{"compound": "LiIrAl2", "space_group": "#225", "method": "r²SCAN+SOC", "DOS near EF (about ±0.2 eV) [states/eV per atom]": 0.375, "Fermi velocity averaged over the Fermi surface [10⁵ m/s]": 7.506}
{"compound": "zincite (ZnO)", "method": "LDA", "energy relative to zinc blende [meV atom⁻¹]": -6.41}
{"compound": "PtFe", "space_group": "R-3m", "method": "PBEsol", "atomic volume [A^3/atom]": 13.6, "observed": "PtFe (P4/mmm): volume = 13.70 Å³/atom (diffraction)"}
{"compound": "TiSiO4", "space_group": "F-43m", "method": "PBE", "bulk modulus B0 [GPa]": 112}
{"compound": "Hf2Nb2Mo2C5", "space_group": "#8", "system": "-1.6% biaxial strain in the (001) plane", "method": "LDA", "DOS near EF (about ±0.4 eV) [states/eV per atom]": 0.351}
{"compound": "ordered Cd0.5Zn0.5Te", "space_group": "#156", "method": "WC", "calculated electronic band gap [eV]": 0.68}
{"compound": "tetragonal perovskite BaTiO3", "system": "+2% uniaxial strain along [100], other dimensions held", "method": "PBEsol", "wavenumber of the lowest-lying optical phonon at the Brillouin zone centre (negative if imaginary) [cm⁻¹]": -217.7}
{"compound": "BiFeO3", "space_group": "Pm-3m", "method": "PBEsol+U", "magnetic moment per atom [μB per atom]": 1.00, "observed": "BiFeO3 (perovskite): saturation moment per atom = 0.01 μB (in a saturating field, 5 K, weak ferromagnetism of canted antiferromagnet, epitaxial film, SQUID magnetometry)"}
{"compound": "Te-I", "system": "+2% biaxial strain in the (0001) plane, other dimensions held", "method": "PBE+D3(BJ)", "E_strained − E_unstrained [meV atom⁻¹]": 5.247, "avg. in-plane stress (+ = tension) [GPa]": 1.238}
{"compound": "NbTiV2Si4", "space_group": "#47", "system": "+2% biaxial strain in the (010) plane, other dimensions held", "method": "PET-OMat-S (machine-learned potential)", "E_strained − E_unstrained [meV atom⁻¹]": 14.21, "avg. in-plane stress (+ = tension) [GPa]": 7.633}
{"compound": "Ru2Co3Au3", "space_group": "P4mm", "system": "+2% uniaxial strain along [100]", "method": "PBEsol", "calculated electronic band gap [eV]": 0.00}
{"compound": "ScInAlN3", "space_group": "P3m1", "system": "+0.75% uniaxial strain along [11-20]", "method": "PBEsol", "directional harmonic mean hole mass ⟨1/mh*⟩⁻¹ [m_0]": 0.779, "E_strained − E_unstrained [meV atom⁻¹]": 0.614, "σ_uniaxial (tensile > 0) [GPa]": 2.408}